crystal & symmetry & functional & result & experiment \\
\hline
C₂₂F₁₄ & C2/m & HSE06 & calculated smallest valence-to-conduction band separation at the same k-point 2.97 eV & C22F14 (P21/c): optical gap = 1.78 eV (film, spectroscopic ellipsometry) \\
black P & Cmce & HSE06 & calculated smallest valence-to-conduction band separation at the same k-point 0.40 eV & band gap = 0.36 eV (black phosphorus, powder, microwave conductivity) \\
KAgTe & P63/mmc & HSE06 & calculated smallest valence-to-conduction band separation at the same k-point 1.35 eV; calculated E_g (with SOC) 1.15 eV & - \\
Sr₂GeO₄ & Pna2₁ & HSE06 & calculated smallest valence-to-conduction band separation at the same k-point 5.47 eV; calculated E_g (with SOC) 5.47 eV & - \\
MoSeS & P6₃mc & HSE06+D3 & calculated smallest valence-to-conduction band separation at the same k-point 2.19 eV; calculated E_g (with SOC) 1.16 eV; calculated density 6.43 g/cm^3; signed distance to the hull of all other phases (positive above) 15 meV/atom & MoSeS (Janus 1H monolayer, P3m1): optical gap = 1.75 eV (monolayer, 77 K, photoluminescence) \\
NaGaGe₂O₆ clinopyroxene & - & HSE06 & calculated smallest valence-to-conduction band separation at the same k-point 5.00 eV; calculated E_g (with SOC) 4.83 eV; calculated density 4.81 g/cm^3; signed distance to the hull of all other phases (positive above) 6 meV/atom & - \\
CsAsBr₄ & C2/m & HSE06 & calculated smallest valence-to-conduction band separation at the same k-point 3.45 eV & - \\
AgCuZrTe3 & C2/m & HSE06 & calculated smallest valence-to-conduction band separation at the same k-point 0.85 eV; calculated E_g (with SOC) 0.56 eV & - \\